{"formula": "Ba2BiNbO6", "sg": "P4/mmm, No. 123", "case": "same cell size and shape as Sr2BiNbO6", "xc": "WC", "density of states within about 0.2 eV of the Fermi level [states/eV per atom]": 0.121}
{"formula": "CsO3Cl", "sg": "Pnma, No. 62", "case": "+3.6% (001) biaxial strain", "xc": "r2SCAN", "volume [Å³/atom]": 22.7, "measured": "unstrained CsO3Cl (R3m): volume 19.67 Å³/atom (298 K, diffraction)"}
{"formula": "ordered MnSe0.5Te0.5", "sg": "R3m, No. 160", "case": "non-spin-polarized", "xc": "PBEsol", "lattice constant a [Å]": 3.746, "lattice constant c [Å]": 19.44, "density [g/cm³]": 6.672, "mean distance to the nearest neighbour [Å]": 2.295}
{"formula": "PbSnBi2", "sg": "R3m, No. 160", "case": "under 2 GPa", "xc": "revPBE+D3(BJ)", "remark": "doubtful: it relaxed to a cell whose proportions differ from the given one's by over 8%", "density of states within about 0.2 eV of the Fermi level [states/eV per atom]": 0.615, "mean Fermi velocity [10⁵ m/s]": 8.723}
{"formula": "CdS", "sg": "P63/mmc, No. 194", "case": "+1% (11-20) biaxial strain", "xc": "rSCAN", "theoretical smallest direct gap [eV]": 0.804, "measured": "unstrained CdS (greenockite, P63mc): band gap 2.4 eV"}
{"formula": "W2MoS6O3", "sg": "Cmmm, No. 65", "xc": "MACE-MPA-0 (machine-learned potential)", "volume [Å³/atom]": 23.1}
{"formula": "K2WO4", "sg": "C2/m, No. 12", "xc": "PBEsol", "lattice constant a [Å]": 12.32, "lattice constant b [Å]": 6.101, "lattice constant c [Å]": 7.519, "density [g/cm³]": 4.262, "mean distance to the nearest neighbour [Å]": 2.034, "β of the conventional cell [°]": 116.0, "measured": "a = 12.39, b = 6.105, c = 7.56 Å (crystal structure determination, on the paper's own axes), density 4.208 g/cm³ (monoclinic)"}
{"formula": "BaCaTi2O6", "sg": "Amm2, No. 38", "case": "-1.5% (001) biaxial strain", "xc": "rSCAN", "mean electron effective mass [m_e]": 0.69}
{"formula": "ordered Ti0.5Zr0.5N", "sg": "P4/mmm, No. 123", "xc": "PET-OMAD-S (machine-learned potential)", "volume [Å³/atom]": 10.7}
{"formula": "LiCuIn2Se4", "sg": "I-4, No. 82", "xc": "MS2", "mean electron effective mass [m_e]": 0.12}
{"formula": "ScAgF4", "sg": "R-3m", "xc": "PET-MAD-S 1.6+D3(BJ) (machine-learned potential)", "lowest optical phonon at the zone centre (negative if imaginary) [cm⁻¹]": 93.75}
{"formula": "Fe2CoPd", "sg": "P4/mmm", "case": "-2.4% uniaxial strain along [001]", "xc": "EAM (force field)", "energy relative to the unstrained cell [meV/atom]": -0.009, "uniaxial stress, positive in tension [GPa]": 0.131}
{"formula": "MgZnO2", "sg": "Cm", "xc": "MACE-MPA-0 (machine-learned potential)", "formation energy [eV/atom]": -2.17}
{"formula": "Ba2ZrTiO6", "sg": "P4mm, No. 99", "case": "+3% (001) biaxial strain", "xc": "rigid-ion Morse (force field)", "remark": "doubtful", "energy relative to the unstrained cell [meV/atom]": 23.31, "mean in-plane stress, positive in tension [GPa]": 8.475}
{"formula": "Ga2ScAlO6", "sg": "P4/mmm, No. 123", "xc": "PBE", "density of states within about 0.2 eV of the Fermi level [states/eV per atom]": 0.631}
{"formula": "rhombohedral MoS2", "case": "uniaxial strain ε = +2.4% along [11-20]", "xc": "r2SCAN+rVV10", "volume [Å³/atom]": 18.2, "measured": "unstrained MoS2 (R3m): volume 17.68 Å³/atom (diffraction)"}
{"formula": "WMo5", "sg": "C2/m, No. 12", "case": "+1% (100) biaxial strain", "xc": "MACE-MPA-0 (machine-learned potential)", "volume [Å³/atom]": 15.9}
{"formula": "Cu2CrMnO4", "sg": "C2/c, No. 15", "xc": "PBE+U", "net magnetic moment [μB/atom]": 0.88}
{"formula": "Li2BeSiO4", "sg": "C2221, No. 20", "case": "biaxially strained by -1.5% in the (001) plane, cell otherwise fixed", "xc": "SevenNet-0 (machine-learned potential)", "energy relative to the unstrained cell [meV/atom]": 2.787, "mean in-plane stress, positive in tension [GPa]": -3.275}
{"formula": "NbW3SSe7", "sg": "P3m1, No. 156", "xc": "GFN1-xTB (tight binding)", "volume [Å³/atom]": 18.3}
{"formula": "PbGeSi14", "sg": "P-4m2, No. 115", "xc": "PW91", "remark": "doubtful: it includes the strain energy of another functional's geometry", "formation energy [eV/atom]": 0.10}
{"formula": "In4GeO8", "sg": "C2/m, No. 12", "xc": "PBEsol", "volume [Å³/atom]": 13.3}
{"formula": "monoclinic HfO2", "sg": "P21/c", "xc": "WC", "theoretical band gap [eV]": 3.99, "measured": "band gap 6.0 eV (monoclinic, approximate)"}
{"formula": "VSe2", "sg": "P-3m1, No. 164", "xc": "LDA", "density of states within about 0.2 eV of the Fermi level [states/eV per atom]": 0.752, "mean Fermi velocity [10⁵ m/s]": 3.257, "largest spin moment on one atom [μB]": 0.001}